Ti2SiC in P63/mmc, wavelength: 532, thickness: 10; PBEsol, from the optical spectrum; plasma energy of the free electrons: 4.68 eV
Zr2Pd in I4/mcm, wavelength: 633, thickness: 10; PBEsol, from the optical spectrum; plasma energy of the free electrons: 3.25 eV
tetragonal BaNb2O5 in I-4m2, #119; r²SCAN, from the optical spectrum; plasma energy of the free electrons: 3.95 eV
hexagonal NaPt3B in P6/mmm, #191; r²SCAN, from the optical spectrum; plasma energy of the free electrons: 5.44 eV
BaSr2Cu6Al3 in P-3m1, wavelength: 555, thickness: 10; PBEsol, from the optical spectrum; plasma energy of the free electrons: 5.23 eV
rhombohedral Sr2Pt in R-3m, #166, wavelength: 633, thickness: 10; PBEsol, from the optical spectrum; plasma energy of the free electrons: 2.62 eV
CuS in F-43m, wavelength: 1240, thickness: 200; r²SCAN, from the optical spectrum; plasma energy of the free electrons: 5.86 eV; vs observed: CuS (P63/mmc): plasma energy = 4.02 eV (nanostructure, Drude fit)
cubic LiPtSn in F-43m, #216; r²SCAN, from the optical spectrum; plasma energy of the free electrons: 7.12 eV
cubic SrBi3 in Pm-3m, #221; r²SCAN, from the optical spectrum; plasma energy of the free electrons: 6.56 eV
tetragonal Mo3Si2 in P4/mbm, #127; r²SCAN, from the optical spectrum; plasma energy of the free electrons: 4.54 eV
NiS in R3m; r²SCAN, from the optical spectrum; plasma energy of the free electrons: 2.68 eV
cubic MgNbPt in F-43m, #216; r²SCAN, from the optical spectrum; plasma energy of the free electrons: 4.15 eV
orthorhombic LiInI in Cmcm, #63, wavelength: 610, thickness: 10; r²SCAN+rVV10, from the optical spectrum; plasma energy of the free electrons: 5.07 eV
cubic palladium monotelluride (PdTe) in Fm-3m, #225; r²SCAN, from the optical spectrum; plasma energy of the free electrons: 8.59 eV
orthorhombic ZrPtP in Pnma, #62, wavelength: 633, thickness: 10; PBEsol, from the optical spectrum; plasma energy of the free electrons: 2.90 eV
hexagonal BaPtP in P-6m2, #187; r²SCAN, from the optical spectrum; plasma energy of the free electrons: 4.62 eV
NbSe3 in P21/m; r²SCAN+rVV10, from the optical spectrum; plasma energy of the free electrons: 4.69 eV
beta-zirconium monosilicide; r²SCAN+rVV10, from the optical spectrum; plasma energy of the free electrons: 3.70 eV
rhombohedral NaCu3S8 in R-3, #148; r²SCAN, from the optical spectrum; plasma energy of the free electrons: 3.07 eV
orthorhombic Ba2Pt3 in Cmce, #64; r²SCAN+rVV10, from the optical spectrum; plasma energy of the free electrons: 2.52 eV
tetragonal Sn2SbTe2 in I4/m, #87; r²SCAN, from the optical spectrum; plasma energy of the free electrons: 1.52 eV
monoclinic niobium diselenide (NbSe2) in C2/m, #12; r²SCAN, from the optical spectrum; plasma energy of the free electrons: 2.49 eV; vs observed: NbSe2 (P63/mmc): plasma energy = 2.71 eV (in the basal plane, from the integrated optical conductivity, on a single crystal)
orthorhombic Ca2In in Pnma, #62; r²SCAN, from the optical spectrum; plasma energy of the free electrons: 1.98 eV
C54 NbSi2 in Fddd, wavelength: 1550, thickness: 10; PBEsol, from the optical spectrum; plasma energy of the free electrons: 3.88 eV; vs observed: NbSi2 (P6222): plasma energy = 2.3 eV (Drude fit to optical constants)